Formula, Symmetry, System, experiment, Theory, Remark, Result
SrLaAgSe3, Cmcm, -, -, SevenNet-0 (machine-learned potential), -, E_f -1.6 eV per atom
AcSCl, "F-43m, no. 216", "+1% equibiaxial strain in (111), other strain components zero", -, HSE06 hybrid DFT, -, lowest zone-center optical phonon frequency (negative if imaginary) 142.6 cm⁻¹
NiAg5, "Cmmm, no. 65", -, -, DFT (PBEsol), -, computed bandgap 0.0 eV
MgCdO2, R3m, -, -, r2SCAN+D3(BJ), without LO-TO splitting, highest Γ-point phonon frequency 578 cm⁻¹
CaAlSnH, P3m1, -, -, HSE06 hybrid DFT, -, lowest zone-center optical phonon frequency (negative if imaginary) 119.7 cm⁻¹
ScBiO3, "Cc, no. 9", "biaxial ε_∥ = -1.5%, (001) plane", -, DFT (PBEsol), -, lowest zone-center optical phonon frequency (negative if imaginary) 12.10 cm⁻¹
Sr2PdPtAg2Ge4, "C222, no. 21", -, -, DFT (PBEsol), -, density of states N(E) averaged over approximately E_F ± 0.4 eV 0.455 states/eV per atom; Hill shear modulus 32.40 GPa; E_Hill 86.16 GPa; maximum zone-centre vibrational frequency of the computational cell 209.9 cm⁻¹; formation energy referenced to the I-4m2 phases of SrPdAgGe2 and SrPtAgGe2 -1.557 meV/atom; Poisson's ratio (Voigt–Reuss–Hill average) 0.330
CuHg2AlS4, I-42m, -, -, SOGGA11-X, -, mean atomic volume 23 Å³ per atom
CdAu2Al, "Cm, no. 8", -, -, HSE06 hybrid DFT, -, density of states N(E) averaged over approximately E_F ± 0.2 eV 0.213 states/eV per atom; mean Fermi velocity ⟨v_F⟩ 11.80 10⁵ m/s
InGa5As6, "P31m, no. 157", -3% uniaxial deformation along [11-20], -, HSE06 hybrid DFT, -, "computed direct gap E_g,dir 0.942 eV; strain energy 7.740 meV/atom; uniaxial stress (tension positive) -3.454 GPa"
AgGeSiAs2P, "P1, no. 1", -, -, SevenNet-0 (machine-learned potential), doubtful: it relaxed to a cell whose proportions differ from the given one's by over 8%, mean atomic volume 23 Å³ per atom
Zr3NbPd2, P4/mmm, -, -, r2SCAN-L, -, E_f -0.4 eV per atom
Hf4Se4Te3S, "P3m1, no. 156", -, -, rVV10, -, E_f -1.1 eV per atom
HfPdAgAl, "F-43m, no. 216", at the lattice parameters of HfPdAgIn, -, DFT (PBEsol), -, room-temperature resistivity 53 μΩ cm
Ga3Al2BP6, "P3m1, no. 156", -, -, BEEF-vdW, -, bulk elastic modulus 85 GPa
Fe2Pd4CuPt, Cmmm, -, -, DFT (PBEsol), -, lowest zone-center optical phonon frequency (negative if imaginary) 55.43 cm⁻¹
Cs2TlIrCl6, Fm-3m, -, -, DFT (PBEsol), -, Poisson's ratio (Voigt–Reuss–Hill average) 0.321; polycrystalline longitudinal elastic wave velocity v_l 2.776 km/s; polycrystalline transverse sound velocity 1.426 km/s; elastic Debye temperature θ_D 153.9 K
Pb3Cd2SeTe4, "R-3m, no. 166", -, -, r2SCAN meta-GGA, without LO-TO splitting, highest Γ-point phonon frequency 137 cm⁻¹
PdB3, "P-6m2, no. 187", -, -, r2SCAN meta-GGA, -, "basal-plane resistivity scaling figure of merit (ρ_0λ) 11.85 10⁻¹⁶ Ω m²; bulk resistivity × MFP, c direction 5.914 10⁻¹⁶ Ω m²"
Ag4Br3I, "I-42m, no. 121", -, -, r2SCAN+D3(BJ)-ATM, -, hole conductivity effective mass (directional harmonic mean) 0.600 m_e
CuO, "P42/mmc, no. 131", "-2.4% strain along [100], no Poisson relaxation", -, DFT (PBEsol), -, density of states N(E) averaged over approximately E_F ± 0.2 eV 0.558 states/eV per atom; mean Fermi velocity ⟨v_F⟩ 2.977 10⁵ m/s; strain energy 4.794 meV/atom; uniaxial stress (tension positive) -5.576 GPa
CdMg2S2Se, Cmc21, -, -, r2SCAN meta-GGA, -, "lowest zone-center optical phonon frequency (negative if imaginary) 53.02 cm⁻¹; mean κ_lat (T = 300 K) 7.064 W/(m K); mean phonon thermal conductivity κ_ph at 300 K, excluding phonon-isotope scattering 7.249 W/(m K)"
tetragonal perovskite KNbO3, -, -3% uniaxial deformation along [001], unstrained KNbO3 (P4mm): volume 12.98 Å³/atom (diffraction), HSE06 hybrid DFT, -, mean atomic volume 13 Å³ per atom
TiTa7, "P4/mmm, no. 123", -, -, PET-OMat-S (machine-learned potential), -, E_f 0.0 eV per atom